Simulation summary

[PBEsol+DMFT] Ni₅PdSe₈ [F4̄3m]: calculated bandgap energy = 0.00 eV
[GGA-PBEsol] Heusler InCu₂Ho: lattice parameter along the a axis = 6.536 Å, density ρ = 9.677 g/cm3, average distance from each atom to its closest neighbor = 2.830 Å, shortest interatomic distance = 2.830 Å; vs experimental value: a = 6.576 Å (diffraction)
[optB88-vdW] AlRh₂Nb, (110) film, thickness ≈ 8 Å, Ga substituted for the outermost Al: work function Φ = 4.77 eV
[SevenNet-l3i5 (machine-learned potential)] VTi₂HfO₈ [Immm], (010) surface, film 9.8 angstroms in thickness: γ_surf = 0.48 J m⁻²